With PBEsol, we obtain for orthorhombic Pd2Ba2SiGe5 [Amm2] (+1.2% shear strain between [010] and [100]) (remark: without LO-TO splitting) a highest-frequency Γ mode without LO–TO splitting of 286 cm^-1. With r2SCAN, we obtain for rhombohedral SnSi3 [R-3m] (remark: without LO-TO splitting) a highest-frequency Γ mode without LO–TO splitting of 488 cm^-1. With PBEsol, we obtain for rhombohedral CdPb4STe4 [R-3m] (remark: without LO-TO splitting) a highest-frequency Γ mode without LO–TO splitting of 186 cm^-1. Calculations on cubic AlSrF6 [Fm-3m] (+3.6% biaxial strain in the (001) plane) with PET-MAD-S 1.6 (machine-learned potential) (remark: without LO-TO splitting) yield a highest-frequency Γ mode without LO–TO splitting of 613 cm^-1. With r2SCAN, we obtain for Ni2Cu3 [R-3m] (remark: without LO-TO splitting) a highest-frequency Γ mode without LO–TO splitting of 282 cm^-1. Calculations on monoclinic Sn3CdPb2S6 [C2/m] with PBEsol (remark: without LO-TO splitting) yield a highest-frequency Γ mode without LO–TO splitting of 245 cm^-1. With r2SCAN, we obtain for monoclinic AlAgCsF6 [C2] (on the lattice of RbAgAlF6) (remark: without LO-TO splitting) a highest-frequency Γ mode without LO–TO splitting of 633 cm^-1. Calculations on YGaH6 [R-3m] with r2SCAN (remark: without LO-TO splitting) yield a highest-frequency Γ mode without LO–TO splitting of 1637 cm^-1. Calculations on CuAu-I ordered GaInAs2 with PBEsol (remark: without LO-TO splitting) yield a highest-frequency Γ mode without LO–TO splitting of 240 cm^-1. Calculations on hexagonal ZnP2 [P6_3/mmc] with MACE-MPA-0 (machine-learned potential) (remark: without LO-TO splitting) yield a highest-frequency Γ mode without LO–TO splitting of 329 cm^-1. With SevenNet-l3i5 (machine-learned potential), we obtain for tetragonal ZnSr2 [I4/mmm] (remark: without LO-TO splitting) a highest-frequency Γ mode without LO–TO splitting of 111 cm^-1. With HSE06, we obtain for TiCu2Ga [F-43m] (remark: without LO-TO splitting) a highest-frequency Γ mode without LO–TO splitting of 278 cm^-1. Calculations on rhombohedral Al2Ga5NAs6 [R3m] with PET-OMAD-S+D3(BJ) (machine-learned potential) (remark: without LO-TO splitting) yield a highest-frequency Γ mode without LO–TO splitting of 587 cm^-1. Calculations on tetragonal In6Ir [P4/mmm] (at 3 GPa) with r2SCAN (remark: without LO-TO splitting) yield a highest-frequency Γ mode without LO–TO splitting of 172 cm^-1. Calculations on CaCd2PdPt [Cmcm] (on the lattice of CaMg2PdPt) with PBEsol (remark: without LO-TO splitting) yield a highest-frequency Γ mode without LO–TO splitting of 238 cm^-1. Calculations on Zn4InGaO7 [P63/mmc] with PBEsol (remark: without LO-TO splitting) yield a highest-frequency Γ mode without LO–TO splitting of 618 cm^-1. With PBEsol, we obtain for tetragonal AlCu2Ag [I-4m2] (remark: without LO-TO splitting) a highest-frequency Γ mode without LO–TO splitting of 268 cm^-1. Calculations on rhombohedral Ni4CaO8 [R-3m] (-1.5% uniaxial strain along [0001], other dimensions held) with PBEsol (remark: without LO-TO splitting) yield a highest-frequency Γ mode without LO–TO splitting of 608 cm^-1. Calculations on rhombohedral MgGeN2 [R-3m] with PBEsol+D3 (remark: without LO-TO splitting) yield a highest-frequency Γ mode without LO–TO splitting of 673 cm^-1. With r2SCAN, we obtain for tetragonal CdCaK2P2 [P-4m2] (remark: without LO-TO splitting) a highest-frequency Γ mode without LO–TO splitting of 293 cm^-1. With PBEsol, we obtain for In5P4Sb [I-4m2] (-2% biaxial strain in the (001) plane) (remark: without LO-TO splitting) a highest-frequency Γ mode without LO–TO splitting of 325 cm^-1. With r2SCAN, we obtain for Sr2PtH4 [I4/mmm] (+1% biaxial strain in the (001) plane) (remark: without LO-TO splitting) a highest-frequency Γ mode without LO–TO splitting of 2064 cm^-1. Calculations on cubic RhPSe [P2_13] with r2SCAN (remark: without LO-TO splitting) yield a highest-frequency Γ mode without LO–TO splitting of 395 cm^-1. Calculations on K3In2GaO6 [C2/m] with r2SCAN (remark: without LO-TO splitting) yield a highest-frequency Γ mode without LO–TO splitting of 516 cm^-1. With PET-OMat-S (machine-learned potential), we obtain for RbYS2 [P63/mmc] (+2.25% biaxial strain in the (10-10) plane) (remark: without LO-TO splitting) a highest-frequency Γ mode without LO–TO splitting of 295 cm^-1. Calculations on tetragonal Pt2Mn3 [P4/mmm] (-2% uniaxial strain along [100]) with PET-OMat-S (machine-learned potential) (remark: not the ground state; without LO-TO splitting) yield a highest-frequency Γ mode without LO–TO splitting of 243 cm^-1. With r²SCAN+D3(BJ), we obtain for trigonal SiSe2 [P-3m1] (on the lattice of SiS2) (remark: without LO-TO splitting) a highest-frequency Γ mode without LO–TO splitting of 533 cm^-1. Measurements on unstrained SiSe2 (bulk chain structure of edge-sharing tetrahedra, Ibam) find a highest zone-centre phonon of 515 cm⁻¹ (Raman). With PBEsol, we obtain for Sn2Si2Ge [R3m] (-2.4% uniaxial strain along [0001]) (remark: without LO-TO splitting) a highest-frequency Γ mode without LO–TO splitting of 398 cm^-1. Calculations on trigonal TiAs2O6F2 [P-3] with HSE06+D3(BJ) (remark: without LO-TO splitting) yield a highest-frequency Γ mode without LO–TO splitting of 999 cm^-1. With PBEsol, we obtain for monoclinic PdSeO4 [C2/c] (+3.6% uniaxial strain along [100]) (remark: without LO-TO splitting) a highest-frequency Γ mode without LO–TO splitting of 800 cm^-1. With MACE-MPA-0 (machine-learned potential), we obtain for monoclinic PbK2I4 [C2/m] (on the lattice of Rb2PbI4) (remark: without LO-TO splitting) a highest-frequency Γ mode without LO–TO splitting of 99 cm^-1. With r2SCAN, we obtain for L12 Rh3Ta (-2.4% uniaxial strain along [110]) (remark: without LO-TO splitting) a highest-frequency Γ mode without LO–TO splitting of 253 cm^-1.